Relaxed structures from a DFT study of Hf on Ge's site in GeSi (F-43m)

They can include metastable forms and reference structures, such as a clean host or a free molecule. Learned potentials proposed many of the starting structures, and made any amorphous part.

A periodic cell (Ge26HfSi27), relaxed in r2SCAN with forces of up to 0.15 eV/Å left:
54
Lattice="-8.3202 0 8.3202 0 8.3202 8.3202 -8.3202 8.3202 0" pbc="T T T"
Ge -5.543 2.769 2.779
Ge -11.071 8.307 2.805
Si -4.178 4.212 4.142
Si -6.993 6.972 4.083
Si -9.699 9.755 4.156
Ge -2.793 2.813 5.527
Ge -5.559 5.63 5.486
Ge -8.328 8.342 5.536
Ge -11.053 5.506 5.588
Ge -13.836 8.307 5.57
Ge -5.507 11.067 5.567
Ge -8.247 2.708 5.74
Si -6.887 4.27 6.917
Si -9.698 6.96 6.945
Si -4.172 6.968 6.89
Si -6.926 9.704 6.94
Si -12.484 9.754 6.941
Si -9.706 12.479 6.935
Hf -1.216 7.162 7.103
Ge -5.561 2.834 8.305
Ge -8.296 5.595 8.345
Ge -11.106 8.343 8.315
Ge -5.503 8.35 8.343
Ge -8.312 11.091 8.333
Ge -10.901 2.705 8.398
Ge -11.19 13.822 8.406
Si -15.523 9.828 9.438
Si -12.56 6.974 9.65
Si -6.91 6.979 9.731
Si -9.702 9.702 9.719
Si -4.1 9.729 9.738
Si -6.927 12.482 9.714
Si -9.654 15.3 9.727
Si -9.725 4.271 9.755
Si -12.512 12.432 9.782
Ge -14.095 8.38 10.87
Ge -8.335 2.837 11.08
Ge -11.155 5.632 11.082
Ge -8.298 8.348 11.139
Ge -11.077 11.066 11.136
Ge -8.373 13.793 11.119
Ge -13.839 13.91 11.121
Si -12.614 9.674 12.35
Si -15.179 12.432 12.448
Si -9.75 6.966 12.47
Si -6.905 9.729 12.543
Si -12.426 15.244 12.535
Si -9.669 12.378 12.598
Ge -16.554 13.821 13.771
Ge -11.107 8.571 13.857
Si -12.361 12.377 15.292
Si -15.232 15.295 15.305
Si -8.999 9.632 15.965
Ge -13.84 13.791 16.589

A periodic cell (Ge26HfSi27, charge -1, atomic moments summing to 0.5 μB), relaxed in r2SCAN:
54
Lattice="-8.3202 0 8.3202 0 8.3202 8.3202 -8.3202 8.3202 0" pbc="T T T"
Ge -2.862 0.06 2.813
Ge -0.05 2.848 2.813
Si -6.986 6.991 4.13
Si -4.212 4.214 4.16
Si -9.758 9.759 4.165
Ge -5.586 0.047 5.548
Ge -5.604 5.605 5.537
Ge -8.367 8.361 5.537
Ge -2.837 2.812 5.556
Ge -0.055 5.556 5.553
Ge -5.582 11.136 5.552
Si -6.979 4.212 6.924
Si -9.748 6.975 6.932
Si -4.209 6.984 6.934
Si -6.978 9.75 6.932
Si -12.54 9.755 6.949
Si -9.764 12.512 6.946
Ge -11.103 2.787 8.316
Ge -5.606 2.82 8.33
Ge -2.882 5.53 8.321
Ge -8.366 5.582 8.327
Ge -11.142 8.357 8.318
Ge -5.594 8.36 8.329
Ge -8.367 11.125 8.322
Hf -8.325 16.49 8.41
Si -9.76 4.209 9.721
Si -12.533 6.977 9.7
Si -6.983 6.976 9.719
Si -9.754 9.746 9.713
Si -4.203 9.762 9.703
Si -12.563 12.496 9.706
Si -6.971 12.518 9.693
Si -15.291 9.85 9.776
Si -9.945 15.179 9.826
Ge -11.139 5.601 11.1
Ge -5.599 5.583 11.109
Ge -13.898 8.391 11.088
Ge -8.369 8.358 11.112
Ge -11.143 11.134 11.097
Ge -5.593 11.134 11.092
Ge -8.365 13.884 11.084
Si -9.753 6.98 12.51
Si -12.516 9.745 12.493
Si -6.981 9.758 12.491
Si -15.313 12.522 12.5
Si -9.733 12.517 12.475
Si -12.537 15.31 12.5
Ge -11.133 8.387 13.891
Ge -8.374 11.147 13.861
Ge -11.128 13.9 13.859
Si -15.174 15.173 15.167
Si -9.708 9.767 15.251
Si -12.461 12.477 15.263
Ge -13.848 13.839 16.62

A periodic cell (Ge26HfSi27, charge -2, atomic moments summing to 0.8 μB), relaxed in r2SCAN:
54
Lattice="-8.3202 0 8.3202 0 8.3202 8.3202 -8.3202 8.3202 0" pbc="T T T"
Ge -11.099 8.321 2.783
Si -6.941 6.947 4.136
Si -4.161 4.177 4.16
Si -9.706 9.723 4.153
Ge -2.776 2.772 5.548
Ge -5.553 5.562 5.541
Ge -13.861 8.32 5.544
Ge -8.322 8.319 5.535
Ge -8.312 13.837 5.541
Si -6.93 4.163 6.923
Si -9.705 6.936 6.933
Si -4.145 6.943 6.931
Si -12.489 9.719 6.937
Si -6.929 9.71 6.929
Si -9.707 12.481 6.939
Ge -8.319 5.533 8.32
Ge -11.104 8.315 8.318
Ge -5.536 8.317 8.321
Ge -13.861 11.101 8.328
Ge -8.321 11.083 8.319
Ge -11.115 13.834 8.326
Ge -5.518 13.826 8.309
Hf -8.304 16.564 8.336
Si -9.713 4.164 9.714
Si -12.497 6.944 9.705
Si -6.934 6.936 9.707
Si -9.712 9.71 9.71
Si -4.149 9.719 9.704
Si -12.499 12.482 9.685
Si -6.936 12.483 9.698
Si -15.209 9.794 9.76
Si -9.797 15.164 9.785
Ge -11.091 5.563 11.096
Ge -8.319 8.319 11.105
Ge -13.858 8.354 11.102
Ge -16.63 11.11 11.111
Ge -11.099 11.109 11.094
Ge -5.547 11.093 11.091
Ge -8.332 13.834 11.104
Ge -13.861 13.869 11.102
Si -9.703 6.944 12.503
Si -12.478 9.719 12.48
Si -6.935 9.722 12.491
Si -15.271 12.488 12.474
Si -9.691 12.482 12.493
Si -12.479 15.293 12.484
Ge -11.102 8.352 13.859
Ge -13.861 11.107 13.865
Ge -8.335 11.103 13.857
Ge -11.097 13.866 13.863
Si -9.74 9.768 15.211
Si -15.163 15.159 15.179
Si -12.454 12.472 15.272
Ge -11.09 11.093 16.628

A periodic cell (Ge26HfSi27, charge -4), relaxed in r2SCAN with forces of up to 0.19 eV/Å left:
54
Lattice="-8.3202 0 8.3202 0 8.3202 8.3202 -8.3202 8.3202 0" pbc="T T T"
Ge -2.775 5.54 2.767
Si -6.927 6.933 4.134
Si -4.152 4.154 4.156
Si -9.697 9.716 4.155
Ge -8.319 2.78 5.542
Ge -5.532 5.54 5.544
Ge -13.862 8.312 5.549
Ge -8.309 8.295 5.535
Ge -8.314 13.819 5.545
Ge -11.088 11.074 5.552
Si -6.91 4.157 6.933
Si -9.703 6.915 6.927
Si -4.124 6.932 6.939
Si -12.481 9.713 6.944
Si -6.913 9.704 6.922
Si -9.698 12.452 6.94
Ge -8.311 5.516 8.314
Ge -11.097 8.29 8.317
Ge -5.53 8.292 8.317
Ge -13.84 11.094 8.349
Ge -8.312 11.055 8.319
Ge -5.565 13.837 8.295
Ge -11.045 13.856 8.337
Si -9.712 4.159 9.695
Si -12.504 6.933 9.689
Si -6.925 6.916 9.704
Si -9.713 9.702 9.711
Si -4.139 9.709 9.692
Si -12.462 12.507 9.671
Si -6.93 12.454 9.693
Si -9.679 15.218 9.744
Si -15.206 9.773 9.758
Ge -13.865 8.331 11.087
Ge -8.313 8.299 11.103
Ge -16.63 11.098 11.097
Ge -11.096 11.1 11.099
Ge -5.536 11.073 11.086
Ge -8.321 13.82 11.091
Ge -13.843 13.859 11.099
Ge -11.066 16.621 11.077
Si -9.704 6.936 12.498
Si -12.484 9.691 12.46
Si -6.931 9.721 12.484
Si -15.271 12.491 12.459
Si -9.68 12.484 12.493
Si -12.466 15.298 12.476
Ge -11.111 8.336 13.847
Ge -13.855 11.094 13.844
Ge -11.098 13.851 13.856
Si -9.774 9.777 15.166
Si -15.199 15.17 15.166
Si -12.482 12.491 15.268
Hf -8.289 8.333 16.585
Ge -11.106 11.094 16.605

A periodic cell (Ge63HfSi64), relaxed in r2SCAN with forces of up to 0.15 eV/Å left:
128
Lattice="-11.0936 0 11.0936 0 11.0936 11.0936 -11.0936 11.0936 0" pbc="T T T"
Ge -2.697 2.697 0.003
Hf -10.704 10.665 0.388
Ge -2.849 0.03 2.837
Ge -0.025 2.85 2.833
Si -6.946 6.948 4.147
Si -9.727 9.734 4.129
Si -4.17 4.169 4.154
Si -12.482 12.488 4.167
Ge -5.552 0.009 5.541
Ge -2.782 2.779 5.543
Ge -0.012 5.543 5.539
Ge -5.557 5.557 5.535
Ge -8.337 8.338 5.52
Ge -11.1 11.096 5.547
Ge -13.868 8.313 5.554
Ge -8.318 13.87 5.558
Si -6.939 4.17 6.922
Si -9.713 6.948 6.918
Si -4.169 6.941 6.924
Si -12.483 9.708 6.934
Si -6.946 9.715 6.919
Si -15.256 12.486 6.931
Si -9.709 12.481 6.934
Si -12.486 15.253 6.93
Ge -8.255 0.031 8.243
Ge -0.031 8.244 8.234
Ge -5.55 2.78 8.31
Ge -13.854 5.521 8.333
Ge -2.783 5.544 8.309
Ge -8.324 5.562 8.303
Ge -16.632 8.313 8.318
Ge -11.096 8.319 8.32
Ge -5.561 8.326 8.304
Ge -13.868 11.097 8.317
Ge -8.32 11.095 8.322
Ge -11.097 13.866 8.317
Ge -5.523 13.856 8.333
Ge -8.317 16.63 8.318
Ge -11.093 2.698 8.396
Si -9.706 4.175 9.69
Si -12.479 6.931 9.708
Si -6.937 6.94 9.699
Si -15.252 9.709 9.703
Si -9.709 9.71 9.704
Si -4.17 9.711 9.69
Si -18.018 12.488 9.704
Si -12.483 12.485 9.705
Si -6.929 12.481 9.709
Si -15.257 15.255 9.701
Si -9.709 15.252 9.704
Si -12.488 18.015 9.699
Ge -8.26 2.847 11.068
Ge -11.091 5.544 11.095
Ge -5.555 5.542 11.084
Ge -2.86 8.244 11.06
Ge -13.867 8.32 11.091
Ge -8.322 8.319 11.09
Ge -16.639 11.097 11.087
Ge -11.096 11.094 11.091
Ge -5.545 11.089 11.097
Ge -13.87 13.867 11.09
Ge -8.321 13.866 11.092
Ge -11.102 16.634 11.085
Ge -5.524 16.616 11.092
Si -12.498 4.176 12.482
Si -15.267 6.949 12.476
Si -9.709 6.938 12.479
Si -18.058 9.736 12.461
Si -12.483 9.711 12.478
Si -6.936 9.706 12.478
Si -15.251 12.481 12.478
Si -9.71 12.484 12.477
Si -4.173 12.499 12.479
Si -20.75 12.719 12.531
Si -18.001 15.278 12.489
Si -12.483 15.252 12.479
Si -6.947 15.27 12.475
Si -15.288 17.988 12.486
Si -9.733 18.054 12.453
Si -12.743 20.724 12.543
Ge -8.338 16.667 13.848
Ge -13.883 5.563 13.864
Ge -8.32 5.552 13.867
Ge -16.666 8.338 13.85
Ge -11.096 8.321 13.864
Ge -5.551 8.317 13.867
Ge -13.867 11.093 13.867
Ge -8.323 11.092 13.862
Ge -19.421 11.155 13.86
Ge -16.629 13.868 13.869
Ge -11.095 13.866 13.866
Ge -5.564 13.881 13.861
Ge -13.871 16.628 13.871
Ge -11.143 19.422 13.855
Si -12.487 6.942 15.25
Si -15.268 9.714 15.243
Si -9.707 9.707 15.25
Si -6.943 12.489 15.247
Si -9.713 15.271 15.239
Si -18.008 12.494 15.273
Si -12.478 12.481 15.256
Si -15.244 15.243 15.274
Si -20.793 15.28 15.281
Si -18.024 18.025 15.257
Si -12.486 18.01 15.268
Si -15.28 20.794 15.284
Ge -13.881 8.327 16.628
Ge -8.32 8.316 16.636
Ge -11.091 11.088 16.639
Ge -8.329 13.882 16.626
Ge -16.635 16.637 16.645
Ge -16.619 11.099 16.663
Ge -13.853 13.855 16.664
Ge -11.099 16.618 16.661
Si -12.496 9.712 18.019
Si -9.711 12.497 18.014
Si -18.008 15.245 18.038
Si -20.796 17.988 17.992
Si -15.24 18.01 18.04
Si -17.995 20.794 17.999
Si -15.209 12.461 18.072
Si -12.455 15.21 18.074
Ge -13.792 11.104 19.489
Si -20.733 20.724 20.536
Si -15.206 15.208 20.826
Si -18.008 18.008 20.796
Si -12.279 12.294 21.004
Ge -19.423 19.422 22.138

A periodic cell (Ge26HfSi27, charge +2), relaxed in HSE06 with forces of up to 0.15 eV/Å left:
54
Lattice="-8.3202 0 8.3202 0 8.3202 8.3202 -8.3202 8.3202 0" pbc="T T T"
Ge -2.721 2.726 0.006
Ge -0.006 2.725 2.718
Ge -5.565 2.871 2.757
Ge -8.316 5.569 2.843
Ge -2.894 0.206 2.888
Si -4.158 4.215 4.158
Si -6.915 6.984 4.185
Si -9.68 9.776 4.227
Ge -5.427 0.203 5.423
Ge -8.315 2.723 5.601
Ge -2.752 2.874 5.564
Ge -11.064 5.564 5.576
Ge -5.558 5.552 5.554
Ge -8.317 8.339 5.567
Si -6.94 4.163 6.935
Si -4.191 6.985 6.91
Si -6.936 9.742 6.932
Si -9.687 6.954 6.95
Si -12.408 9.776 6.957
Si -9.667 12.552 6.968
Ge -5.596 2.728 8.307
Ge -8.321 5.54 8.319
Ge -13.799 5.571 8.327
Ge -2.838 5.575 8.307
Ge -11.07 8.338 8.321
Ge -5.571 8.339 8.314
Ge -8.32 11.119 8.319
Hf -8.315 15.84 8.326
Si -15.36 9.577 9.591
Si -9.703 4.162 9.701
Si -12.452 6.984 9.725
Si -6.952 6.954 9.684
Si -9.706 9.741 9.702
Si -4.232 9.779 9.675
Si -12.534 12.435 9.72
Si -6.97 12.549 9.671
Si -10.093 15.119 10.091
Ge -11.08 5.555 11.082
Ge -5.578 5.563 11.059
Ge -8.323 8.337 11.066
Ge -13.875 8.364 11.082
Ge -11.096 11.108 11.093
Si -6.965 9.775 12.409
Si -15.238 12.434 12.424
Si -9.726 6.988 12.452
Si -12.48 9.726 12.479
Si -9.724 12.433 12.534
Si -12.479 15.204 12.476
Ge -8.325 5.575 13.798
Ge -11.085 8.365 13.877
Ge -13.865 11.108 13.863
Si -14.869 15.123 14.869
Si -12.426 12.435 15.235
Si -9.593 9.569 15.371

A periodic cell (Ge26HfSi27), relaxed in HSE06:
54
Lattice="-8.3202 0 8.3202 0 8.3202 8.3202 -8.3202 8.3202 0" pbc="T T T"
Hf -7.811 7.753 0.466
Ge -2.829 0.049 2.793
Si -4.167 4.198 4.114
Si -6.946 6.988 4.083
Si -9.699 9.731 4.131
Ge -5.485 0.048 5.449
Ge -2.781 2.792 5.499
Ge -11.068 5.537 5.532
Ge -5.559 5.591 5.478
Ge -8.319 8.338 5.512
Si -6.927 4.197 6.876
Si -9.694 6.95 6.905
Si -4.161 6.967 6.876
Si -12.468 9.729 6.9
Si -6.921 9.717 6.903
Si -9.704 12.482 6.893
Ge -2.851 5.485 8.239
Ge -5.505 2.839 8.255
Ge -8.311 5.554 8.291
Ge -11.088 8.335 8.28
Ge -5.541 8.323 8.294
Ge -8.322 11.095 8.278
Si -6.959 12.529 9.641
Si -9.725 4.197 9.675
Si -6.923 6.939 9.678
Si -12.517 6.988 9.655
Si -9.697 9.716 9.678
Si -4.174 9.744 9.672
Si -15.216 9.928 9.703
Si -12.475 12.467 9.691
Si -9.969 15.182 9.731
Ge -11.122 5.59 11.043
Ge -5.562 11.147 11.04
Ge -8.342 2.84 11.095
Ge -5.535 5.548 11.063
Ge -8.306 8.323 11.059
Ge -13.838 8.431 11.082
Ge -11.067 11.096 11.079
Ge -8.379 13.862 11.076
Si -9.723 6.967 12.439
Si -6.929 9.744 12.428
Si -15.229 12.468 12.443
Si -12.391 9.715 12.529
Si -9.675 12.423 12.527
Si -12.459 15.245 12.459
Ge -8.357 5.487 13.747
Ge -8.302 10.998 13.94
Ge -13.841 11.096 13.851
Ge -10.966 8.361 13.954
Si -15.185 15.181 14.949
Si -12.392 12.421 15.245
Si -9.402 9.475 15.523
Ge -13.844 13.863 16.543
Ge -10.982 10.997 16.622

A periodic cell (Ge26HfSi27, charge -1, net moment 1 μB), relaxed in HSE06:
54
Lattice="-8.3202 0 8.3202 0 8.3202 8.3202 -8.3202 8.3202 0" pbc="T T T"
Ge -5.537 2.787 2.787
Ge -11.069 8.304 2.795
Si -6.979 6.982 4.088
Si -4.167 4.229 4.156
Si -9.706 9.761 4.158
Ge -2.777 2.831 5.546
Ge -5.544 5.65 5.504
Ge -8.328 8.345 5.536
Ge -11.059 5.512 5.58
Ge -13.843 8.301 5.572
Ge -8.262 2.709 5.715
Si -6.888 4.263 6.911
Si -9.7 6.963 6.942
Si -4.168 7 6.921
Si -6.926 9.717 6.934
Si -12.481 9.758 6.936
Si -9.686 12.518 6.946
Hf -1.234 7.108 7.081
Ge -5.591 2.798 8.305
Ge -8.305 5.584 8.337
Ge -11.105 8.345 8.316
Ge -5.52 8.357 8.349
Ge -8.307 11.104 8.333
Ge -10.93 2.708 8.381
Ge -11.211 13.834 8.433
Si -15.578 9.756 9.388
Si -12.554 6.982 9.663
Si -6.915 6.972 9.728
Si -9.704 9.716 9.717
Si -4.113 9.737 9.739
Si -6.926 12.501 9.716
Si -9.609 15.345 9.698
Si -9.733 4.265 9.752
Si -12.532 12.41 9.773
Ge -14.1 8.4 10.862
Ge -8.338 2.803 11.049
Ge -11.139 5.651 11.1
Ge -8.293 8.354 11.127
Ge -11.082 11.066 11.145
Ge -8.373 13.821 11.113
Ge -13.84 13.9 11.112
Si -12.603 9.646 12.355
Si -15.178 12.407 12.418
Si -9.713 6.988 12.481
Si -6.904 9.735 12.534
Si -12.434 15.254 12.524
Si -9.664 12.399 12.581
Ge -16.521 13.817 13.746
Ge -11.072 8.614 13.899
Ge -13.815 11.065 13.877
Si -12.38 12.399 15.295
Si -15.267 15.33 15.34
Si -9.054 9.636 15.912
Ge -13.849 13.819 16.588

A periodic cell (Ge26HfSi27, charge -2), relaxed in HSE06:
54
Lattice="-8.3202 0 8.3202 0 8.3202 8.3202 -8.3202 8.3202 0" pbc="T T T"
Ge -5.529 2.788 2.804
Ge -11.046 8.299 2.778
Si -6.956 6.98 4.104
Si -4.156 4.23 4.179
Si -9.717 9.763 4.172
Ge -5.543 5.641 5.527
Ge -8.324 8.343 5.54
Ge -2.764 2.841 5.583
Ge -11.062 5.515 5.575
Ge -13.855 8.275 5.583
Ge -8.281 2.702 5.694
Si -6.898 4.236 6.912
Si -9.696 6.956 6.947
Si -12.488 9.747 6.937
Si -6.922 9.72 6.941
Si -4.199 7.007 6.952
Hf -1.263 7.074 7.049
Si -9.643 12.541 6.952
Ge -5.624 2.751 8.315
Ge -8.306 5.565 8.343
Ge -11.102 8.34 8.324
Ge -8.295 11.108 8.343
Ge -10.957 2.707 8.366
Ge -5.528 8.36 8.366
Ge -11.211 13.865 8.456
Si -15.64 9.673 9.372
Si -12.548 6.981 9.685
Si -6.913 6.961 9.733
Si -9.694 9.715 9.722
Si -4.115 9.743 9.748
Si -12.531 12.398 9.746
Si -6.913 12.508 9.728
Si -9.508 15.408 9.669
Si -9.743 4.246 9.753
Ge -14.082 8.418 10.886
Ge -8.345 2.77 11.033
Ge -11.126 5.65 11.117
Ge -8.283 8.342 11.131
Ge -11.08 11.07 11.142
Ge -8.358 13.845 11.114
Ge -13.824 13.883 11.1
Si -12.566 9.634 12.378
Si -15.174 12.384 12.388
Si -9.67 6.975 12.488
Si -6.901 9.727 12.539
Si -12.429 15.262 12.51
Si -9.659 12.415 12.563
Ge -16.493 13.789 13.724
Ge -11.079 8.594 13.946
Ge -13.809 11.059 13.869
Si -12.396 12.413 15.294
Si -15.316 15.31 15.356
Si -9.092 9.633 15.876
Ge -13.85 13.837 16.59

A periodic cell (Ge26HfSi27, charge -4), relaxed in HSE06:
54
Lattice="-8.3202 0 8.3202 0 8.3202 8.3202 -8.3202 8.3202 0" pbc="T T T"
Hf -7.068 7.039 1.25
Si -4.186 4.198 4.136
Si -9.746 9.744 4.125
Si -6.971 6.973 4.151
Ge -2.782 2.806 5.541
Ge -5.568 5.596 5.52
Ge -8.355 8.333 5.515
Si -6.939 4.173 6.872
Si -9.725 6.945 6.915
Si -4.151 6.952 6.902
Si -12.513 9.743 6.902
Si -6.951 9.716 6.911
Si -9.72 12.539 6.921
Ge -5.624 2.751 8.305
Ge -8.34 5.525 8.3
Ge -11.125 8.329 8.29
Ge -5.544 8.327 8.313
Ge -8.352 11.101 8.291
Ge -2.75 5.615 8.351
Si -15.7 9.665 9.259
Si -9.669 15.733 9.276
Si -9.769 4.175 9.698
Si -6.951 6.932 9.693
Si -12.493 6.967 9.668
Si -9.73 9.715 9.694
Si -4.163 9.746 9.712
Si -12.495 12.484 9.669
Si -6.943 12.45 9.672
Ge -8.341 2.752 11.016
Ge -2.767 8.3 11.041
Ge -11.123 5.596 11.072
Ge -8.326 8.329 11.102
Ge -13.87 8.493 11.091
Ge -11.113 11.102 11.101
Ge -5.569 11.116 11.069
Ge -8.511 13.835 11.072
Ge -13.869 13.858 11.091
Si -9.739 6.951 12.493
Si -6.922 9.749 12.481
Si -15.292 12.486 12.464
Si -12.487 15.277 12.475
Si -12.406 9.677 12.557
Si -9.686 12.402 12.568
Ge -13.864 11.101 13.846
Ge -8.288 5.617 13.894
Ge -5.594 8.301 13.881
Ge -11.1 13.855 13.851
Ge -10.942 8.385 14.023
Ge -8.351 10.944 13.994
Si -12.387 12.401 15.263
Si -15.679 15.734 15.3
Si -9.223 9.245 15.751
Ge -13.874 13.825 16.451
Ge -10.968 10.943 16.608

A periodic cell (Ge26HfSi27, charge -3, net moment 1 μB), relaxed in HSE06 with forces of up to 0.17 eV/Å left:
54
Lattice="-8.3202 0 8.3202 0 8.3202 8.3202 -8.3202 8.3202 0" pbc="T T T"
Hf -7.054 7.077 1.266
Si -4.192 4.213 4.131
Si -9.75 9.741 4.113
Si -6.988 6.979 4.159
Ge -2.801 2.798 5.521
Ge -5.564 5.612 5.516
Ge -8.366 8.345 5.514
Si -6.924 4.191 6.885
Si -9.726 6.951 6.913
Si -4.141 6.965 6.908
Si -12.521 9.741 6.899
Si -6.952 9.717 6.912
Si -9.735 12.523 6.907
Ge -5.628 2.747 8.303
Ge -8.341 5.535 8.3
Ge -2.776 5.575 8.344
Ge -11.12 8.343 8.28
Ge -5.549 8.329 8.311
Ge -2.658 10.976 8.32
Ge -8.36 11.105 8.284
Si -15.725 9.688 9.233
Si -9.66 15.552 9.39
Si -6.985 12.511 9.648
Si -9.759 4.197 9.717
Si -6.953 6.938 9.69
Si -12.481 6.988 9.661
Si -9.727 9.719 9.694
Si -4.182 9.753 9.711
Si -12.509 12.463 9.675
Ge -8.344 2.747 11.007
Ge -2.78 8.299 11.036
Ge -5.558 5.533 11.077
Ge -11.126 5.616 11.082
Ge -8.328 8.331 11.097
Ge -13.885 8.539 11.078
Ge -11.12 11.089 11.102
Ge -5.594 11.153 11.055
Ge -8.522 13.853 11.127
Si -15.285 12.462 12.441
Si -9.731 6.968 12.508
Si -6.93 9.749 12.474
Si -12.492 15.267 12.456
Si -12.398 9.664 12.567
Si -9.705 12.385 12.576
Ge -13.866 11.088 13.839
Ge -11.102 13.861 13.848
Ge -8.295 5.567 13.862
Ge -5.582 8.294 13.861
Ge -10.923 8.407 14.046
Ge -8.328 10.968 13.998
Si -12.381 12.385 15.239
Si -15.517 15.505 15.301
Si -9.249 9.385 15.745
Ge -13.809 13.839 16.461

A periodic cell (Ge26HfSi27, charge +1, net moment 1 μB), relaxed in HSE06:
54
Lattice="-8.3202 0 8.3202 0 8.3202 8.3202 -8.3202 8.3202 0" pbc="T T T"
Ge -5.537 2.763 2.784
Ge -11.061 8.322 2.808
Si -4.175 4.196 4.144
Si -6.989 6.968 4.087
Si -9.687 9.755 4.168
Ge -2.792 2.809 5.528
Ge -5.547 5.628 5.48
Ge -8.323 8.336 5.538
Ge -11.049 5.512 5.595
Ge -13.834 8.324 5.58
Ge -5.508 11.072 5.568
Ge -8.238 2.717 5.743
Si -6.881 4.275 6.926
Si -9.696 6.961 6.945
Si -4.17 6.968 6.892
Si -6.93 9.706 6.93
Si -9.705 12.479 6.937
Si -12.471 9.755 6.952
Hf -1.272 7.195 7.051
Si -8.968 1.31 7.673
Ge -5.549 2.841 8.305
Ge -8.299 5.603 8.342
Ge -11.103 8.336 8.318
Ge -5.514 8.358 8.337
Ge -8.312 11.088 8.332
Ge -5.516 13.78 8.281
Ge -10.898 2.712 8.404
Ge -11.184 13.818 8.411
Si -15.518 9.845 9.442
Si -12.556 6.971 9.652
Si -6.916 6.979 9.726
Si -9.712 9.705 9.713
Si -4.101 9.709 9.732
Si -6.924 12.46 9.717
Si -9.644 15.273 9.734
Si -9.717 4.275 9.759
Si -12.52 12.434 9.798
Ge -14.114 8.37 10.85
Ge -8.335 2.844 11.089
Ge -11.162 5.628 11.091
Ge -5.525 5.607 11.116
Ge -8.305 8.357 11.128
Ge -11.075 11.07 11.137
Ge -8.361 13.78 11.127
Si -12.65 9.687 12.315
Si -15.165 12.434 12.44
Si -9.751 6.967 12.47
Si -6.91 9.71 12.541
Si -12.425 15.232 12.536
Si -9.674 12.369 12.607
Ge -11.138 8.606 13.823
Ge -16.552 13.818 13.777
Si -12.355 12.367 15.288
Si -15.227 15.272 15.312

A periodic cell (Ge26HfSi27, charge +2), relaxed in DD-RSH-CAM with forces of up to 0.14 eV/Å left:
54
Lattice="-8.3202 0 8.3202 0 8.3202 8.3202 -8.3202 8.3202 0" pbc="T T T"
Ge -5.568 2.874 2.754
Ge -8.317 5.569 2.844
Ge -2.898 0.214 2.891
Si -4.158 4.213 4.158
Si -6.913 6.985 4.182
Si -9.677 9.78 4.228
Ge -5.423 0.212 5.419
Ge -8.319 2.718 5.607
Ge -2.749 2.878 5.566
Ge -11.064 5.565 5.576
Ge -5.558 5.551 5.554
Ge -8.316 8.338 5.566
Si -6.94 4.161 6.935
Si -4.189 6.987 6.907
Si -6.935 9.742 6.932
Si -9.686 6.954 6.951
Si -12.407 9.78 6.96
Si -9.665 12.558 6.97
Ge -11.035 2.721 8.322
Ge -5.602 2.723 8.31
Ge -8.321 5.537 8.319
Ge -13.797 5.572 8.326
Ge -2.84 5.576 8.308
Ge -11.071 8.337 8.322
Ge -5.571 8.338 8.313
Ge -8.32 11.119 8.319
Hf -8.314 15.809 8.327
Si -15.38 9.564 9.571
Si -9.703 4.16 9.701
Si -12.454 6.985 9.727
Si -6.953 6.954 9.684
Si -9.706 9.742 9.703
Si -4.234 9.783 9.671
Si -12.537 12.434 9.718
Si -6.972 12.555 9.669
Si -10.1 15.118 10.098
Ge -8.322 2.72 11.032
Ge -11.08 5.554 11.082
Ge -5.578 5.564 11.059
Ge -8.325 8.337 11.067
Ge -13.883 8.373 11.074
Ge -11.096 11.11 11.093
Si -6.968 9.779 12.408
Si -15.24 12.433 12.421
Si -9.729 6.99 12.454
Si -12.48 9.725 12.479
Si -9.722 12.432 12.537
Si -12.479 15.208 12.476
Ge -8.324 5.576 13.796
Ge -11.077 8.374 13.885
Ge -13.865 11.11 13.862
Si -14.862 15.123 14.862
Si -12.423 12.434 15.237
Si -9.573 9.556 15.392

A periodic cell (Ge26HfSi27), relaxed in DD-RSH-CAM:
54
Lattice="-8.3202 0 8.3202 0 8.3202 8.3202 -8.3202 8.3202 0" pbc="T T T"
Hf -7.796 7.736 0.48
Ge -2.831 0.054 2.793
Si -4.167 4.199 4.114
Si -6.948 6.99 4.077
Si -9.698 9.732 4.131
Ge -5.486 0.053 5.446
Ge -2.782 2.792 5.498
Ge -11.068 5.536 5.533
Ge -5.561 5.593 5.476
Ge -8.318 8.336 5.511
Si -6.93 4.197 6.871
Si -9.693 6.95 6.905
Si -4.16 6.972 6.871
Si -12.467 9.73 6.902
Si -6.92 9.716 6.903
Si -9.703 12.48 6.894
Ge -2.853 5.485 8.234
Ge -5.506 2.841 8.252
Ge -8.311 5.552 8.29
Ge -11.088 8.334 8.282
Ge -5.54 8.322 8.294
Ge -8.32 11.094 8.279
Si -6.961 12.536 9.639
Si -9.729 4.197 9.672
Si -6.923 6.939 9.677
Si -12.523 6.99 9.654
Si -9.697 9.716 9.678
Si -4.174 9.749 9.668
Si -15.221 9.928 9.698
Si -12.475 12.466 9.691
Si -9.973 15.185 9.728
Ge -11.125 5.593 11.041
Ge -5.565 11.151 11.037
Ge -8.345 2.841 11.093
Ge -5.535 5.548 11.064
Ge -8.306 8.323 11.06
Ge -13.839 8.438 11.082
Ge -11.066 11.095 11.08
Ge -8.385 13.863 11.076
Si -9.727 6.971 12.44
Si -6.933 9.749 12.428
Si -15.229 12.468 12.444
Si -12.387 9.714 12.532
Si -9.673 12.419 12.532
Si -12.458 15.245 12.46
Ge -8.362 5.487 13.745
Ge -8.31 10.988 13.95
Ge -13.84 11.096 13.852
Ge -10.956 8.371 13.963
Si -15.187 15.184 14.945
Si -12.388 12.416 15.247
Si -9.381 9.454 15.544
Ge -13.843 13.863 16.537
Ge -10.972 10.987 16.614
